Simulation summary

ordered Ga0.5Al1.5O3 (R-3, no. 148), (0001) in-plane biaxial strain of -1% by DFT (LDA) => atomic volume 9 Å^3/atom
TaWCo3Cu (R3m), -0.5% biaxial strain in the (0001) plane by DFT-PBE => atomic volume 13 Å^3/atom
GaAl7As8 (P-4m2) by DFT-PBE => atomic volume 24 Å^3/atom
La4CuGaO8 (C2/m, no. 12) by DFT-PBEsol => atomic volume 14 Å^3/atom
ordered PbHf0.5Ti0.5O3 (P4/mmm, no. 123) by DFT-PBE => atomic volume 13 Å^3/atom
Cu3Au-type Ni3Pt by DFT-PBEsol => atomic volume 12 Å^3/atom
ZrNbSi4 (P2/c, no. 13) by SevenNet-0 (machine-learned potential) => atomic volume 16 Å^3/atom
T-phase silver metaniobate by DFT-PBE => atomic volume 12 Å^3/atom; vs measured: AgNbO3 (Pbcm): volume = 12.15 Å³/atom (292 K, diffraction)
rutile niobium(IV) oxide by DFT-r2SCAN => atomic volume 12 Å^3/atom; vs measured: NbO2 (I41/a): volume = 11.72 Å³/atom (diffraction)
CdZnS2 (P3m1), -2% biaxial strain in the (11-20) plane by DFT-PBEsol => atomic volume 22 Å^3/atom
ordered MoSe1.75Te0.25 (Pm, no. 6), (001) in-plane biaxial strain of +4.5% by GFN1-xTB (tight binding) (remark: doubtful: it relaxed to a cell whose proportions differ from the given one's by over 8%) => atomic volume 22 Å^3/atom
ordered Sn0.5Ge0.25Si0.25O2 (Cmmm, no. 65) by MACE-MPA-0 (machine-learned potential) => atomic volume 11 Å^3/atom
Fe2Pt3Ni3 (P4mm, no. 99), uniaxially strained by +1% along [001] by DFT-PBEsol => atomic volume 13 Å^3/atom
NbSi2CGe2 (P3m1, no. 156) by DFT-PBE => atomic volume 16 Å^3/atom
Al6P5As (P-4m2) by SevenNet-0 (machine-learned potential) => atomic volume 21 Å^3/atom
HfZr2NbO8 (R-3m, no. 166) by PET-OMat-S (machine-learned potential) => atomic volume 11 Å^3/atom
Cs4CdNi3F12 (R-3m, no. 166), (0001) in-plane biaxial strain of +2.4% by DFT-r2SCAN => atomic volume 17 Å^3/atom; vs measured: unstrained Cs4CdNi3F12 (R-3m): volume = 16.70 Å³/atom (diffraction)
In2GaAl3P6 (P-4m2, no. 115), (110) in-plane biaxial strain of -2% by PET-OMat-S (machine-learned potential) => atomic volume 22 Å^3/atom
ordered In0.5Al0.5As0.5Sb0.5 (Pmm2, no. 25) by DFT-PBE => atomic volume 30 Å^3/atom
ordered Si0.5Ge0.5 (P-3m1, no. 164) by DFT-PBEsol => atomic volume 22 Å^3/atom
V3Pt5C2 (P4/mbm, no. 127) by DFT-PBE => atomic volume 14 Å^3/atom
Mo3ReTe8 (Pmm2) by rev-vdW-DF2 => atomic volume 25 Å^3/atom
LuSi2TaO8 (I-4m2, no. 119) by DFT-PBEsol => atomic volume 11 Å^3/atom
ordered In0.5Ga0.25Al0.25N (P3m1, no. 156) by DFT-PBEsol => atomic volume 13 Å^3/atom